compound, space group, case, theory, remark, result, experimental value
Ir1 Si1 Te3, R-3, -, vdW-DF3-opt2, -, calculated VBM–CBM gap 0.21 eV, -
double perovskite Cs2AgGaBr6, -, "gap: HSE06, wavelength: 589, thickness: 500", "an independent-particle absorption spectrum (r2SCAN+rVV10, shifted to HSE06's gap)", -, calculated optical absorption edge minus bandgap 0.81 eV; index of refraction at 589 nm 2.29; double refraction for 589 nm light 0.000, -
Fe6N, C2/m, -, r2SCAN, -, calculated VBM–CBM gap 0.00 eV, -
Cu1 Ge1 Sc1, P-6m2, -, r2SCAN, -, formation energy -0.65 eV/atom, -
Gd1 H4 Rh3, Pm-3n, -, r2SCAN, -, average volume per atom 9.8 Å3/atom, -
Ge3O4F4, P2/m, -, r2SCAN+rVV10, -, net magnetic moment μ 0.00 μB/atom, -
Cs2 F6 Lu1 Na1, Fm-3m, -, HSE06, -, net magnetic moment μ 0.00 μB/atom, -
Al1 Li3 Rb2 S4, C222, -, PBE, -, mass density 2.53 g cm⁻³; energy relative to competing phases -38 meV/atom; atomisation energy per atom 3.56 eV/atom, -
Mn4 P3 Sb1 Sr2, P4mm, -, r2SCAN+rVV10, -, formation energy -0.90 eV/atom, -
Cr5 F12, C2/m, -, r2SCAN+U, -, net magnetic moment μ 0.59 μB/atom, -
NaTiSi2O6, C2/c, -, r2SCAN+U, the magnetic order is undecided, largest local moment 0.71 μ_B; magnetisation μ_0M 0.00 T; energy of the lowest non-ferromagnetic order relative to the ferromagnetic state 0.0 meV per magnetic atom, -
Al2 Rh2 V1, P4mm, -, r2SCAN, -, average volume per atom 13.4 Å3/atom, -
Co3 Fe6 Ge3 O16, Cm, -, r2SCAN+U, -, largest local moment 3.94 μ_B; magnetisation μ_0M 0.00 T; energy of the lowest non-ferromagnetic order relative to the ferromagnetic state -30.4 meV per magnetic atom, -
F1 K2 Nb2 O5, P4/mmm, -, r2SCAN, -, net magnetic moment μ 0.00 μB/atom, -
Al3 Ga1 N4, P3m1, -, r2SCAN, -, net magnetic moment μ 0.00 μB/atom, -
Ag3 Fe4 La1 O12, Im-3, -, r2SCAN, -, mass density 6.68 g cm⁻³; atomisation energy per atom 4.67 eV/atom, -
double perovskite K2AgSbCl6, -, -, the RPA on formation and cohesion (on PBEsol's orbitals), -, RPA atomization energy per atom 2.66 eV/atom; E_f (RPA) -1.32 eV/atom, -
Fe1 K1 O2, Pna21, -, PBE, -, largest local moment 3.19 μ_B; magnetisation μ_0M 0.00 T; energy of the lowest non-ferromagnetic order relative to the ferromagnetic state -655 meV per magnetic atom, Fe1 K1 O2 (Pbca): ordered moment = 3.91 μB (for Fe)
C3 Li5 Na1 O9, C2, -, HSE06, -, net magnetic moment μ 0.00 μB/atom, -
La1 Na5 Se4, I222, -, r2SCAN+rVV10, -, mass density 3.22 g cm⁻³; atomisation energy per atom 3.45 eV/atom, -
Cr2 K1 Mn2 O8, Cm, -, r2SCAN, -, calculated VBM–CBM gap 0.58 eV, -
LT-Mg2NiH4, -, -, r2SCAN, -, net magnetic moment μ 0.00 μB/atom, -
cubic perovskite CsCaF3, Pm-3m, -, evGW0, -, calculated VBM–CBM gap 11.75 eV, -
Cr1 H1 O2 Sr1, Pmma, -, r2SCAN, -, formation energy -2.12 eV/atom, -